{"compound": "CrFe3", "space_group": "Pm-3m, cubic", "method": "WC", "remark": "doubtful", "net magnetic moment μ [μB per atom]": 0.48}
{"compound": "VS3", "space_group": "P-1", "system": "+4.5% shear strain between [100] and [010]", "method": "optB88-vdW", "net magnetic moment μ [μB per atom]": 0.00}
{"compound": "MnV2S2Se2", "space_group": "C2/m, monoclinic", "system": "up-up-down spin configuration", "method": "HSE06", "net magnetic moment μ [μB per atom]": 0.29}
{"compound": "triple perovskite barium nickel niobate", "system": "-0.75% [11-20] uniaxial strain", "method": "BEEF-vdW", "net magnetic moment μ [μB per atom]": 0.13, "measured": "unstrained Ba3NiNb2O9 (P-3m1): saturation moment per atom 0.1467 μB (polycrystal, in a saturating field, 1.4 K, high-field DC magnetization)"}